## Y2IrO5 (space group C2/m)
r²SCAN results
formation energy per atom: -2.74 eV/atom

## Cu2RuO3 (space group #2)
r²SCAN results
calculated bandgap: 0.00 eV

## PmScSiO5 (space group #15)
r²SCAN results
formation energy per atom: -3.54 eV/atom

## NiCoScF7 (space group #2)
r²SCAN+U results
mass density: 4.08 g/cm^3
formation energy with respect to competing phases: 39 meV per atom

## CdCoMn2Ti2O8 (space group #44)
r²SCAN+U results
mass density: 5.06 g/cm^3
formation energy with respect to competing phases: 55 meV per atom

## La2GaP (space group Cmcm)
derived from r²SCAN and from the RPA on formation and cohesion (on r²SCAN's orbitals) results
absolute deviation of the functional's formation energy E_f from the RPA value: 0.11 eV/atom

## LaYTe4 (space group #99), ISPIN = 1
r²SCAN+rVV10 results
formation energy per atom: -1.50 eV/atom

## Zn2TeSe (space group #115)
r²SCAN+rVV10 results
magnetization M: 0.00 μB/atom

## NiInO3 (space group #146)
r²SCAN+U results
max. atomic moment: 1.56 μB
μ_0M: 0.22 T
energy of the lowest non-ferromagnetic order relative to the ferromagnetic state: 16 meV per magnetic atom

## Fe3GaRh2O9 (space group P63/mcm)
r²SCAN+U results
V/N: 10.7 Å^3/atom

## BiAl2O5 (space group #58)
r²SCAN+rVV10 results
V/N: 10.6 Å^3/atom

## FeHf2ZrN5 (space group #12)
r²SCAN results
mass density: 8.32 g/cm^3
formation energy with respect to competing phases: 60 meV per atom
E_coh: 6.64 eV/atom

## I-Cu2WS4, reaction: uptake_O2
the RPA on a reaction (on r²SCAN's orbitals, with some energies from r²SCAN) results
remark: with the correction of another form of a product
RPA energy release (−ΔE) for the O2 uptake reaction: 4.30 eV per molecule

## Ti2Mn2CoSn (space group #164), double counting: fixed, bands: pbesol, kelvin: 600
PBEsol+DMFT at 600 K with a fixed double counting results
magnetic-ion contribution to the states at the poorer edge of the DMFT gap (0 if there is no gap or a wide band sets it): 0.00 %

## SrB4O7 (space group #31)
HSE results
V/N: 8.4 Å^3/atom
expt.: volume = 8.42 Å³/atom (diffraction)

## LaYIn4 (space group #44)
r²SCAN results
calculated bandgap: 0.00 eV

## Rb3S2F (space group P63/m)
r²SCAN+rVV10 results
mass density: 3.26 g/cm^3
formation energy with respect to competing phases: 11 meV per atom
E_coh: 3.29 eV/atom

## LaNiGe3 (space group I4mm)
r²SCAN results
mass density: 7.34 g/cm^3
formation energy with respect to competing phases: 12 meV per atom
E_coh: 4.68 eV/atom
DOS(E_F): 0.22 per eV per atom

## Cs2LaF5 (space group #62), (1 1 1) surface plane
r²SCAN results
specific surface energy: 0.29 J/m2

## Y4MnCoSi4 (space group #11)
r²SCAN results
magnetization M: 0.00 μB/atom

## SrCO3 (space group P62)
r²SCAN results
magnetization M: 0.00 μB/atom

## Ba2ReO4 (space group I4/mmm), (001) surface
r²SCAN results
specific surface energy: 0.51 J/m2

## MgTi3O4 (space group #2)
r²SCAN+U results
max. atomic moment: 0.88 μB
μ_0M: 0.00 T

## InAlO3 (space group #194)
r²SCAN+rVV10 results
calculated minimum direct band gap: 3.36 eV

## YCo3Si (space group #129)
r²SCAN results
remark: the magnetic order is undecided
max. atomic moment: 2.16 μB
μ_0M: 0.70 T
unsigned degree of spin polarisation at E_F: 32 %
energy of the lowest non-ferromagnetic order relative to the ferromagnetic state: 0.0 meV per magnetic atom

## MgTa2Mn (space group #225), ISPIN = 1
r²SCAN results
calculated bandgap: 0.00 eV

## BaCuB2O5 (space group #5)
r²SCAN+U results
remark: the magnetic order is undecided
max. atomic moment: 0.70 μB
μ_0M: 0.10 T
energy of the lowest non-ferromagnetic order relative to the ferromagnetic state: 0.0 meV per magnetic atom

## ZrMo2O7 (space group C2/c)
r²SCAN+rVV10 results
remark: the magnetic order is undecided
max. atomic moment: 0.27 μB
μ_0M: 0.00 T
unsigned degree of spin polarisation at E_F: 0.00 %
energy of the lowest non-ferromagnetic order relative to the ferromagnetic state: -3 meV per magnetic atom

## Sc3NbN4 (space group #164)
r²SCAN results
formation energy per atom: -2.03 eV/atom

## BaNiAlSi2 (space group #44)
r²SCAN results
magnetization M: 0.00 μB/atom

## BaSc2Sn3 (space group #139)
r²SCAN results
remark: the magnetic order is undecided
magnetization M: 0.00 μB/atom

## B22C7 (space group #1)
r²SCAN results
mass density: 2.62 g/cm^3
formation energy with respect to competing phases: 38 meV per atom
E_coh: 6.62 eV/atom